Computed values

With PBE+D4, we obtain for ordered MgS₀.₅Se₀.₅ in P-4m2, no. 115 a computed minimum direct band gap of 2.604 eV.

Calculations on V2H in I41/amd with PBEsol yield a N(E) within ~0.4 eV of E_F of 0.682 states/eV per atom.

With HSE06, we obtain for B₅P₃As₂ in R3m, no. 160 (+1.5% [0001] uniaxial strain) a computed band gap E_g of 1.7 eV.

With PBE, we obtain for HfSnGe₂O₈ in Cm, no. 8 (in the unit cell of HfTiGe₂O₈) a computed minimum direct band gap of 2.965 eV.

With PBE+D3(BJ), we obtain for WSeTe in P6₃mc, no. 186 a unit-cell edge length a of 3.382 Å, a c lattice constant of 13.21 Å, a calculated density of 9.912 g/cc and a mean nearest-neighbor separation of 2.601 Å.

With SevenNet-l3i5+D3(BJ) (machine-learned potential), we obtain for ScAsO₄ in I-4, no. 82 an enthalpy of formation of -2.1 eV per atom.

Calculations on Ga₄TeSeS₂ in P3m1, no. 156 (-1% (0001) biaxial strain) with PET-MAD-S 1.6+D3(BJ) (machine-learned potential) yield a V/N of 24 Å^3/atom.

With LDA, we obtain for Ge3C in P-3m1 an enthalpy of formation of 0.6 eV per atom.

With PBE, we obtain for SrCaNCl in R3m, no. 160 (+3.6% (0001) biaxial strain) a computed band gap E_g of 2.1 eV.

With PBEsol, we obtain for Al₆Sb₅As in Pm, no. 6 (ε = +3% along [100], all other strain components zero) an electron band mass of 0.10 mₑ.

With LDA, we obtain for TiNb₂TaC₄ in P2/m, no. 10 (+2.4% (100) biaxial strain) a N(E) within ~0.2 eV of E_F of 0.357 states/eV per atom.

Calculations on VOS in Cmmm, no. 65 (at 8 GPa) with r2SCAN yield a magnetic moment of 0.3 μB per atom.

With PBEsol, we obtain for Bi₂RuFeO₆ in R3, no. 146 a V/N of 12 Å^3/atom.

Calculations on In2Ga3AlSb6 in P3m1 with PBEsol yield a calculated density of 5.398 g/cc, a mean nearest-neighbor separation of 2.677 Å, a unit-cell edge length a of 4.425 Å, a c lattice constant of 21.70 Å and a mean distance d_avg of the 4 nearest atoms from the Sb site of 2.712 Å.

With PBE, we obtain for RuNiGe2 in P21 an enthalpy of formation of -0.3 eV per atom.

With PBE, we obtain for GeSi₂O₆ in C222, no. 21 (remark: doubtful) a direction-averaged hole mass m_h (harmonic mean) of 3.037 mₑ.

Calculations on CdHg₃S₃Te in Pmm2, no. 25 with PET-OMat-S (machine-learned potential) (remark: without LO-TO splitting) yield an ω_max(Γ) of 186 1/cm.

With PBEsol, we obtain for CoNi4Si10 in C2/m (-0.5% biaxial strain in the (001) plane) a V/N of 13 Å^3/atom.

With TPSS, we obtain for hawleyite (CdS) a computed minimum direct band gap of 1.328 eV. In the lab, CdS (F-43m) shows a band gap of 2.4 eV (sphalerite).

With PBE, we obtain for LaCuAl₃ in I4mm, no. 107 (remark: without LO-TO splitting) an ω_max(Γ) of 321 1/cm.

With SCAN, we obtain for rock-salt LaS in Fm-3m, no. 225 a V/N of 25 Å^3/atom. In experiments on it, the volume is 25.08 Å³/atom (diffraction).

Calculations on Au₂CuInSn in P3m1, no. 156 with revPBE yield a N(E) within ~0.2 eV of E_F of 0.315 states/eV per atom.

Calculations on CuCdS₂ in P-4m2, no. 115 with r2SCAN yield a N(E) within ~0.2 eV of E_F of 0.800 states/eV per atom and an average electron speed at the Fermi level of 2.915 10⁵ m/s.

Calculations on GeBiSbTe₄ in R3m, no. 160 with rVV10 yield a lowest optical phonon frequency at Γ (imaginary shown as negative) of 34.48 1/cm.

With SevenNet-0 (machine-learned potential), we obtain for MoRu₂IrO₈ in Pmmm, no. 47 a VRH shear modulus G of 61.09 GPa and a VRH-averaged elastic modulus E of 169.7 GPa.

Calculations on Al₅InN₄As₂ in Cm, no. 8 with PBEsol yield a mean distance d_avg of the 4 nearest atoms from the N site of 2.031 Å.

Calculations on InGa₃Al₂As₆ in P3m1, no. 156 (+0.5% (11-20) biaxial strain) with PBEsol yield a computed minimum direct band gap of 0.216 eV.

Calculations on ScCo₃B₂ in P6/mmm, no. 191 with PBE yield a unit-cell edge length a of 4.898 Å, a c lattice constant of 2.957 Å, a calculated density of 6.577 g/cc, a mean nearest-neighbor separation of 2.176 Å, a d_min(Co–first shell) of 2.046 Å and a largest Co–ligand distance in the first coordination shell of 2.046 Å. Experiment gives it a = 4.889 Å (298 K).

With GFN1-xTB (tight binding), we obtain for ordered Sn₀.₁Ge₀.₉ in Imm2, no. 44 (+0.75% [100] uniaxial strain) a N(E) within ~0.2 eV of E_F of 0.030 states/eV per atom, an E_strained − E_unstrained of 0.375 meV per atom and a tension-positive uniaxial stress of 0.552 GPa.

Calculations on NbW in R-3m with PBE (remark: doubtful: it includes the strain energy of another functional's geometry) yield a relative energy E_rel (reference: Cmmm structure) of 459.5 meV per atom.

Calculations on SrAl2HfO6 in R32 with HSE06@PBE yield a computed minimum direct band gap of 5.635 eV.

Calculations on ordered W₀.₅Mo₀.₅N in Pmc2₁, no. 26 (-0.8% (010) biaxial strain) with PBEsol yield a V/N of 10 Å^3/atom.